First-principles data

1. monoclinic In₃BN₄ (Pm, No. 6): LAK reciprocal of the direction-averaged inverse hole effective mass 0.267 m0
2. tetragonal AlTaO₄ (I4̄m2, No. 119), biaxially strained by -1% in the (001) plane: GGA-PBE ε(0) 16
3. monoclinic W₃NbS₄Te₄ (Pm, No. 6), biaxially strained by +1.2% in the (010) plane: r2SCAN+D3(BJ) longest Nb bond length in the first coordination shell 2.423 Å, out-of-plane strain normal to (010) -0.946 %
4. D022 TiAl3 (I4/mmm): LDA average volume per atom 15 Å³/atom
5. Zr3GeO8 (I-42m): r²SCAN (remark: doubtful: it includes the strain energy of another functional's geometry) enthalpy of formation -3.3 eV per atom
6. Pt2GeSi (P21): PET-OMat-S (machine-learned potential) (remark: without LO-TO splitting) ω_max(Γ) 362 cm^-1
7. trigonal Mo₂SSeTe₂ (P3m1, No. 156): r2SCAN+rVV10 a-axis length 3.384 Å, lattice parameter c 13.49 Å, crystal density 6.928 g cm⁻³, average nearest-neighbour interatomic distance 2.591 Å, minimum first-shell distance around Se 2.557 Å, longest Se bond length in the first coordination shell 2.557 Å
8. trigonal SnPb₂Se₂Te (P3̄m1, No. 164): SevenNet-l3i5 (machine-learned potential) (remark: without LO-TO splitting) ω_max(Γ) 148 cm^-1
9. monoclinic Bi₂Sb₂S₃Te₃ (Cm, No. 8): MACE-MPA-0+D3(BJ) (machine-learned potential) B0 37 GPa
10. pilsenite (Bi₄Te₃), biaxially strained by -3% in the (0001) plane: GGA-PBE average volume per atom 35 Å³/atom; vs observed: unstrained Bi4Te3 (R-3m): volume = 34.22 Å³/atom (diffraction)
11. covellite CuS (P6₃/mmc, No. 194), +3.6% [0001] uniaxial strain: MACE-MPA-0 (machine-learned potential) E_strained − E_unstrained 9.836 meV/atom, uniaxial normal stress (compression negative) 4.856 GPa
12. trigonal PbGe₁₁ (P3m1, No. 156): r²SCAN (remark: without LO-TO splitting) ω_max(Γ) 285 cm^-1
13. CuPt-ordered InGaSb₂, biaxially strained by -0.75% in the (0001) plane: PET-OMat-S (machine-learned potential) E_strained − E_unstrained 1.036 meV/atom, direction-averaged in-plane stress σip (positive for tension) -0.666 GPa
14. tausonite (SrTiO₃): mBJ theoretical band gap 2.9 eV; vs observed: band gap = 3.2 eV (powder, photoelectrochemical photocurrent spectrum)
15. monoclinic Na₂CoGaO₄ (C2/m, No. 12), +1.6% [010] uniaxial strain: PET-OMat-S+D3(BJ) (machine-learned potential) E_strained − E_unstrained 1.873 meV/atom, uniaxial normal stress (compression negative) 3.816 GPa
16. CoRuNi2Ge4 (Pm), +2.4% uniaxial strain along [010]: GGA-PBEsol a-axis length 5.497 Å, cell length b 3.250 Å, lattice parameter c 6.037 Å, crystal density 8.744 g cm⁻³, average nearest-neighbour interatomic distance 2.357 Å, minimum first-shell distance around Co 2.365 Å